DFT results

Formula & Symmetry & Case & Functional & Remark & V/N [Å3/atom] & experiment \\
\hline
HP1-SiS2 & P21/c & +0.8% uniaxial strain along [010] & rVV10 & - & 23.2 & unstrained SiS2 (I-42d): volume = 21.34 Å³/atom (diffraction) \\
HfFeCoGa & F-43m & - & revTPSS & - & 13.0 & - \\
cubic ZrAuCu$_{4}$ & F$\bar{4}$3m & (111)-plane biaxial strain: +1.6% & EAM (force field) & - & 14.0 & - \\
hexagonal LiPbN & P6$_{3}$mc & - & DFT (r2SCAN) & - & 17.1 & - \\
trigonal ordered Ge$_{0.75}$Si$_{0.25}$ & P3m1 & (0001)-plane biaxial strain: +2% & AM05 & - & 23.0 & - \\
monoclinic KNaC$_{2}$N$_{2}$ & C2/c & - & DFT (LDA) & doubtful: it relaxed to a cell whose proportions differ from the given one's by over 8% & 17.0 & - \\
tetragonal Rh$_{2}$PdZn$_{3}$ & P4/mmm & - & MACE-MPA-0 (machine-learned potential) & - & 14.0 & - \\
orthorhombic CsPSSe$_{2}$ & Immm & uniaxial strain ∥ [100]: -0.8% & PET-OMAD-S (machine-learned potential) & - & 31.6 & - \\
monoclinic AlGa$_{2}$NO$_{7}$ & Cm & - & SevenNet-0 (machine-learned potential) & - & 11.5 & - \\
A15 V$_{3}$Ir & Pm$\bar{3}$n & (111)-plane biaxial strain: +2.4% & PET-OMAD-S (machine-learned potential) & - & 13.6 & unstrained V3Ir (Pm-3n): volume = 13.70 Å³/atom (diffraction) \\
orthorhombic MgHg$_{2}$Cd$_{2}$S$_{5}$ & Imm2 & - & hybrid DFT (HSE06) & - & 25.1 & - \\
rhombohedral Sc$_{6}$CoO$_{12}$ & R$\bar{3}$ & - & DFT (r2SCAN) & - & 10.9 & - \\
rhombohedral Cd$_{3}$ZnSTe$_{3}$ & R3m & - & PET-OMat-S+D3(BJ) (machine-learned potential) & - & 30.5 & - \\
rhombohedral NbCr$_{2}$C$_{2}$ & R$\bar{3}$m & - & r2SCAN+SOC & - & 10.5 & - \\
trigonal HgCdSTe & P3m1 & - & DFT (LDA) & - & 28.4 & - \\
cubic Sr$_{6}$SnPbNF & F$\bar{4}$3m & - & B3LYP & - & 29.6 & - \\
wurtzite zinc sulfide & - & (10$\bar{1}$0)-plane biaxial strain: +2% & Stillinger-Weber (force field) & - & 20.1 & unstrained ZnS (P63mc): volume = 19.81 Å³/atom (diffraction) \\
rhombohedral Ge$_{3}$C & R3m & - & PET-OMat-S (machine-learned potential) & - & 17.6 & - \\
rhombohedral SrCu & R$\bar{3}$m & uniaxial strain ∥ [0001]: -3% & optB88-vdW & - & 30.6 & - \\
trigonal CaScAu$_{2}$Ga$_{2}$ & P$\bar{3}$m1 & - & DFT (LDA) & - & 19.0 & - \\
tetragonal K$_{2}$SeI$_{4}$ & I4/mmm & - & optB88-vdW & - & 42.1 & - \\
orthorhombic Hf$_{2}$ZrTiN$_{4}$ & Pmm2 & - & DFT-PBEsol & - & 11.1 & - \\
TiCo2Pt & P4/mmm & - & DFT (r2SCAN) & doubtful & 12.9 & - \\
monoclinic Rb$_{4}$H$_{2}$O$_{2}$BrCl & Pm & - & vdW-DF-C09 & - & 24.2 & - \\